DFT results

At the mBEEF level, LaZnPO (space group R-3m) (remark: doubtful: it includes the strain energy of another functional's geometry) shows a heat of formation of -2.08 eV per atom.
According to DFT-HSE06, tetragonal HfTa$_{2}$Fe$_{3}$ (space group P4/mmm) has a net magnetization of 0.62 μ_B/atom.
In the lab, C6H16ClN (P31c) at ambient pressure shows a volume of 8.60 Å³/atom (120 K, diffraction). At the r2SCAN+D3(BJ) level, trigonal C$_{6}$H$_{16}$ClN (space group P31c) (under an applied pressure of 0.5 GPa) shows a mean atomic volume of 8.0 A^3/atom.
At the HISS level, RuCo2Ir2ZnGa2 (space group P4mm) shows an electronic DOS in a window of about ±0.2 eV centered on the Fermi energy of 0.372 states/eV per atom, a spin polarisation of the electronic states near the Fermi level of -30.47 % and a maximum local spin moment of 1.927 Bohr magnetons.
At the GAM level, tetragonal Fe$_{4}$Co$_{5}$ (space group I4/mmm) shows a heat of formation of -0.07 eV per atom.
According to MS-B86bl, Pd2Pb (space group P63/mmc) (-2% biaxial strain in the (0001) plane) has a calculated bandgap of 0.00 eV.
According to PET-OMat-S (machine-learned potential), monoclinic Au$_{2}$HgSiS$_{3}$Se (space group Cm) (remark: doubtful: it relaxed to a cell whose proportions differ from the given one's by over 8%) has a heat of formation of -0.21 eV per atom.
According to DFT-PBEsol, orthorhombic VFe$_{2}$Sn$_{3}$ (space group Cmmm) has an electronic DOS in a window of about ±0.2 eV centered on the Fermi energy of 0.862 states/eV per atom, a spin polarisation of the electronic states near the Fermi level of 30.77 % and a maximum local spin moment of 1.825 Bohr magnetons.
At the PET-OMat-S (machine-learned potential) level, monoclinic W$_{5}$Te$_{8}$ (space group C2/m) (-0.75% [001] uniaxial strain) shows an elastic strain energy of 0.417 meV atom⁻¹ and a uniaxial normal stress (compression negative) of -0.730 GPa.
According to WC, monoclinic V$_{2}$GaO$_{6}$ (space group C2/m) has an electronic DOS in a window of about ±0.2 eV centered on the Fermi energy of 0.417 states/eV per atom, a spin polarisation of the electronic states near the Fermi level of 88.41 % and a maximum local spin moment of 0.370 Bohr magnetons.
At the DFT-r2SCAN level, SnGeO4 (space group I-4m2) shows a bulk modulus B$_{0}$ of 179 GPa.
At the DFT-PBEsol level, Cs4Au2PSb (space group Amm2) (remark: without LO-TO splitting) shows a highest-frequency Γ mode without LO–TO splitting of 307 1/cm.
At the rev-vdW-DF2+SOC level, ZrCo2In (space group Fm-3m) shows an electronic DOS in a window of about ±0.2 eV centered on the Fermi energy of 0.471 states/eV per atom, a maximum local spin moment of 0.594 Bohr magnetons and a magnitude of the largest atomic orbital magnetic moment of 0.026 Bohr magnetons.
At the DFT-HSE06 level, trigonal Ca$_{3}$MnBi$_{2}$O$_{9}$ (space group P$\bar{3}$m1) shows a mean atomic volume of 13.7 A^3/atom.
At the vdW-DF-C09 level, trigonal WMo$_{5}$N$_{3}$ (space group P3m1) shows an electronic DOS in a window of about ±0.2 eV centered on the Fermi energy of 0.552 states/eV per atom.
At the DFT-PBEsol level, RhSnTe (space group P21/c) (-1.5% biaxial strain in the (010) plane) shows an elastic strain energy of 6.681 meV atom⁻¹ and an average in-plane stress (tensile positive) of -3.211 GPa.